Computed values

Within r²SCAN, a S atom occupying a Te lattice site in tetragonal GaSiTe$_4$ in I$\bar{4}$ (substitution level 1/20) is found to have a substitution energy E$_{sub}$ of -0.8 eV.

A neutral Ba self-interstitial in trigonal BaRhBiO$_6$ in P312 (27-atom host supercell) was studied in PBEsol+DMFT, where its largest lasting magnetic moment of any d shell in the paramagnetic regime equals 0.920 μ_B and its largest instantaneous d-shell magnetic moment equals 1.564 μ_B.

A neutral Zn vacancy (next to 12 Zn) in cubic Zn$_7$Al in Fm$\bar{3}$m (32-atom host supercell) was studied in GGA-PBEsol, where its average DOS within approximately ±0.4 eV of the Fermi level equals 0.304 states/eV per atom.

tetragonal TiVNi$_2$Ge$_4$ in I4/mmm was studied in r²SCAN, where its volume equals 14 Å^3/atom.

Zr substituting for Hf (site 3 of 3) in Hf5TaC4N2 in P-3m1 (1 in 15) was studied in r²SCAN, where its cell parameter a equals 3.243 Å, its unit-cell parameter c equals 15.81 Å, its avg. dopant–NN distance (6 neighbors) equals 2.310 Å and its ΔV/V (per-atom volumes) equals 0.230 %.

Within MEAM (force field), hexagonal MoPt$_5$(10$\bar{1}$0) surface in P$\bar{6}$2m (film 8.3 angstroms in thickness) is found to have a γ$_{surf}$ of 2.3 J/m^2.

Within r²SCAN+rVV10, rhombohedral FePbO$_3$ in R$\bar{3}$ is found to have an average DOS within approximately ±0.2 eV of the Fermi level of 0.413 states/eV per atom, a spin polarization near the Fermi level of -100 % and a largest local magnetic moment (spin contribution) of 1.719 μ_B. In the lab, FePbO3 (charge-ordered orthorhombic perovskite superstructure, Cmcm) shows an ordered moment of 3.8 μB (for Fe, 2 K, neutron powder diffraction).

A Ti atom occupying a Ta lattice site in cubic Ta$_3$Ir in Pm$\bar{3}$n (substitution level 1/24) was studied in mBEEF (remark: doubtful: it includes the strain energy of another functional's geometry), where its substitution energy E$_{sub}$ equals -0.3 eV.

Within HSE, monoclinic Be$_2$HgZnS$_4$(010) surface in Cm (film 9.2 angstroms in thickness) is found to have a mean distance to the closest neighbouring atom of 2.148 Å, a film thickness t from the outermost nuclear positions of 8.206 Å and a closest atom–atom distance of 2.027 Å.

Se substituting for As in La2PdZnAs2O2 in P-4m2 (1 in 8) was studied in vdW-DF3-opt2, where its average DOS within approximately ±0.4 eV of the Fermi level equals 0.336 states/eV per atom.

Within r²SCAN+D3(BJ), a sheet of NbWS2Se2 in C2/m (1 layer) (remark: doubtful) is found to have a work function φ of 5.8 eV.

Within GGA-PBEsol, tetragonal MgCd$_4$O$_5$(001) surface in I4/mmm (film 11.5 angstroms in thickness) (remark: doubtful) is found to have a work function φ of 4.7 eV.

rhombohedral Al$_2$AsSb(010) surface in R$\bar{3}$m (film 5.7 angstroms in thickness) was studied in PET-OMat-S (machine-learned potential), where its γ$_{surf}$ equals 0.6 J/m^2.

A (100) film of PdAu4In (about 9 Å thick (on the ordered crystal's own axes), with Cu for the outermost Au) was studied in GGA-PBEsol, where its mean distance to the closest neighbouring atom equals 2.553 Å, its vertical height h between the lowest and highest atoms equals 6.385 Å and its shortest interatomic distance between a substituted site and the remainder of the film equals 2.526 Å.

tetragonal AgAlSnTe$_4$ in I$\bar{4}$ was studied in r²SCAN, where its cell parameter a equals 6.329 Å and its unit-cell parameter c equals 11.88 Å.

Within GGA-PBEsol, the (100) surface of In3Ga2As2Sb3 in I-4m2 (4.4 Å film) is found to have a γ$_{surf}$ of 0.4 J/m^2.